{"compound": "B2 RuTi", "space_group": "Pm-3m", "method": "PBEsol", "V/N [Å^3/atom]": 14, "expt.": "volume 14.47 Å³/atom (diffraction)"}
{"compound": "galena (PbS)", "system": "at 2 GPa", "method": "r2SCAN", "V/N [Å^3/atom]": 26, "expt.": "PbS (Fm-3m) at ambient pressure: volume 25.98 Å³/atom (200 K, diffraction)"}
{"compound": "GaAlP2", "space_group": "P-4m2, no. 115", "method": "PBE+D3", "V/N [Å^3/atom]": 21}
{"compound": "CsSn", "space_group": "Cmcm, no. 63", "method": "PBEsol", "V/N [Å^3/atom]": 48, "expt.": "CsSn (I41/acd): volume 45.51 Å³/atom (295 K, diffraction)"}
{"compound": "NaMgGe", "space_group": "P4/nmm", "method": "PBEsol", "V/N [Å^3/atom]": 23}
{"compound": "hexagonal diamond Si", "system": "-1.5% biaxial strain in the (10-10) plane", "method": "PBEsol", "V/N [Å^3/atom]": 20, "expt.": "unstrained Si (Fd-3m): volume 20.02 Å³/atom (298 K, diffraction)"}
{"compound": "Ruddlesden-Popper Ba2SnO4", "system": "+0.8% uniaxial strain along [001]", "method": "rigid-ion Morse (force field)", "V/N [Å^3/atom]": 16, "expt.": "unstrained Ba2SnO4 (I4/mmm): volume 16.17 Å³/atom (diffraction)"}
{"compound": "B2NAs", "space_group": "P-4m2, no. 115", "system": "-2% biaxial strain in the (001) plane", "method": "optB86b-vdW", "V/N [Å^3/atom]": 9}
{"compound": "β-CoAl", "system": "-1% uniaxial strain along [001]", "method": "PBEsol", "V/N [Å^3/atom]": 11}
{"compound": "IrPtNiAl3", "space_group": "P4mm", "method": "r2SCAN", "V/N [Å^3/atom]": 13}
{"compound": "rock-salt CaS", "space_group": "Fm-3m", "method": "PBEsol+D3", "V/N [Å^3/atom]": 22, "expt.": "volume 23.03 Å³/atom (diffraction)"}
{"compound": "Li3Sb", "space_group": "Fm-3m", "system": "-1.5% uniaxial strain along [111]", "method": "MACE-MPA-0 (machine-learned potential)", "V/N [Å^3/atom]": 17, "expt.": "unstrained Li3Sb (Fm-3m): volume 17.75 Å³/atom (diffraction)"}